Formula  Space group  System  Method  Remark  Result  experiment
Ti5Te4  I4/m  -  DFT (PBE)  -  cell length a 10.21 Å; cell length c 3.722 Å; density 6.418 g/cm³; mean nearest-neighbour distance 2.798 Å; smallest first-neighbour distance of titanium 2.783 Å; largest Ti–ligand distance in the first coordination shell 2.948 Å  a = 10.16, c = 3.772 Å (Ti5Te4 type, tI18)
cubic potassium metatantalate  -  uniaxially strained by -3% along [111]  GW (G0W0 from PBE)  -  calculated direct band gap 3.873 eV  unstrained KTaO3 (Pm-3m): smallest direct gap = 4.15 eV (295 K, spectroscopic ellipsometry)
Ge2Bi2S5  Cm  -  DFT-LDA  -  electron effective mass m* 0.19 mₑ  -
MgFeO2  P4/mmm  -  DFT (PBEsol)  -  average DOS within approximately ±0.2 eV of the Fermi level 0.450 states/eV per atom; average v_F 3.894 10⁵ m/s; spin polarization near E_F -59.04 %; maximum local spin moment 2.461 μB  -
Si3GeSn2  Imm2  -  DFT (PBEsol)  -  average DOS within approximately ±0.2 eV of the Fermi level 0.081 states/eV per atom  -
Mg2Zn2S3Se  P3m1  (10-10) in-plane biaxial strain of +0.8%  DFT (r2SCAN)  -  hole effective mass (harmonic mean over directions) 0.631 mₑ  -
Nb4Co7Cu  P2/m  uniaxially strained by +0.5% along [001]  DFT (PBE)  -  average DOS within approximately ±0.4 eV of the Fermi level 1.528 states/eV per atom; ΔE vs. the undeformed cell 0.240 meV/atom; uniaxial stress (tension positive) 1.133 GPa  -
H2Cd2SiO5  Imm2  -  DFT (r2SCAN)  -  density 3.964 g/cm³; mean nearest-neighbour distance 1.504 Å; cell length a 8.918 Å; b-axis lattice constant 11.68 Å; cell length c 5.388 Å; mean bond length between the Cd site and its 4 nearest neighbours 2.177 Å  -
W2S3Se  Cm  (100) in-plane biaxial strain of +2%  GFN1-xTB (tight binding)  -  calculated direct band gap 1.848 eV  -
wurtzite cadmium(II) selenide  P63mc  (0001) in-plane biaxial strain of -2.4%  hybrid DFT (HSE06)  -  calculated energy gap 1.13 eV  unstrained CdSe (P63mc): band gap = 1.7 eV (bulk)
titanium trisulphide  -  two-dimensional crystal  DFT (PBE)  -  ionization potential (IP) 5.48 eV  -
ilmenite sodium metabismuthate  R-3  -  DFT (PBE)  doubtful  hole effective mass (harmonic mean over directions) 6.084 mₑ  -
columbium  -  -  DFT (PBEsol)  -  incompressibility 181 GPa  bulk modulus = 170.3 GPa (bcc, polycrystal, 298 K)
AuCuGa2O4  P-6m2  under 9 GPa  DFT (PBEsol)  -  average volume per atom 10.9 Å³/atom  -
Sn2AsBr  Amm2  under 2 GPa  rVV10  -  average volume per atom 27.5 Å³/atom  -
double perovskite strontium copper tellurate  -  -  PBE+U+D3(BJ)  -  maximum local spin moment 0.758 μB  ordered moment = 0.69 μB (for Cu, at 1.5 K, by neutron diffraction)
WNbIr2O8  Pmmm  -  DFT (PBE)  -  density 9.550 g/cm³; mean nearest-neighbour distance 2.004 Å; cell length a 3.096 Å; b-axis lattice constant 6.600 Å; cell length c 6.715 Å; mean bond length between the Nb site and its 6 nearest neighbours 2.019 Å  -
tantalum disilicide  P6422  in the CrSi2 lattice  DFT (PBE)  -  average DOS within approximately ±0.2 eV of the Fermi level 0.370 states/eV per atom  -
AlBNP  Cm  -  DFT (r2SCAN)  -  average DOS within approximately ±0.2 eV of the Fermi level 0.088 states/eV per atom  -
orthorhombic TiNiSi  Pnma  at 9 GPa  DFT (PBE)  -  largest Ti–ligand distance in the first coordination shell 2.853 Å; relative volume change -4.573 %  -
awaruite (FeNi3)  -  -  DFT (r2SCAN)  -  total magnetic moment per atom 1.32 μB/atom  saturation moment per atom = 1.22 μB (single crystal, 300 K, atomically ordered, volume magnetization)
Ti6C5  C2/m  -  DFT (r2SCAN)  -  average volume per atom 11.1 Å³/atom  -
FeHfO3  R-3  -  DFT (r2SCAN)  -  maximum local spin moment 3.484 μB  -
alpha-GeSe  Pnma  +2% biaxial strain in the (100) plane  rVV10  -  lowest Γ-point phonon frequency excluding acoustic modes (imaginary reported as negative) 24.17 cm⁻¹  -
WMoO6  Pmm2  uniaxial ε_[001] = +1.5%, ε_⊥ = 0  PBE+rVV10L+U  doubtful  hole effective mass (harmonic mean over directions) 1.681 mₑ  -
HfSSe  Pm  (001) in-plane biaxial strain of -1%  PBE+D3(BJ)  -  cell length a 6.262 Å; b-axis lattice constant 3.622 Å; cell length c 11.93 Å; density 7.107 g/cm³; mean nearest-neighbour distance 2.569 Å; smallest first-neighbour distance of selenium 2.641 Å  -
SbVS4  P3m1  -3% biaxial strain in the (0001) plane  vdW-DF-cx  -  average DOS within approximately ±0.2 eV of the Fermi level 0.442 states/eV per atom; spin polarization near E_F 20.55 %; maximum local spin moment 1.033 μB  -
TiReSe4  P-6m2  -  PBE+D3(BJ)  -  average DOS within approximately ±0.2 eV of the Fermi level 0.642 states/eV per atom; spin polarization near E_F 25.36 %; maximum local spin moment 0.410 μB  -
Al8Se5S3  Pm  +2.4% biaxial strain in the (001) plane  HSE06@PBE  -  calculated direct band gap 1.732 eV  -
Na4CTe6O  P-62m  -  DFT (PBE)  -  density 4.144 g/cm³; mean nearest-neighbour distance 2.493 Å; cell length a 6.641 Å; cell length c 9.293 Å; mean bond length between the Na site and its 6 nearest neighbours 3.237 Å  -
Zr3Nb2C5  I4/mmm  under 5 GPa  DFT (PBEsol)  -  average DOS within approximately ±0.2 eV of the Fermi level 0.298 states/eV per atom  -
HfWN2  P-3m1  -  SevenNet-l3i5 (machine-learned potential)  -  formation enthalpy -0.76 eV atom⁻¹  -